DFT results

Crystal  Space group  Case  Theory  Result  experiment
In4CdP4S  R3m, rhombohedral  -  r2SCAN+rVV10  V/N 25.4 Å³ per atom  -
NiBi16Y15O48  P1, triclinic  -  r²SCAN  V/N 15.7 Å³ per atom  -
CaSr3S4  Cmmm, orthorhombic  (201)-oriented surface  r2SCAN+rVV10  specific surface energy 0.57 J/m2  -
1T-ZrTe2  P-3m1, trigonal  -  r²SCAN  heat of formation -1.07 eV per atom  formation enthalpy -294.1 kJ/mol (powder, 298.15 K, fluorine combustion calorimetry)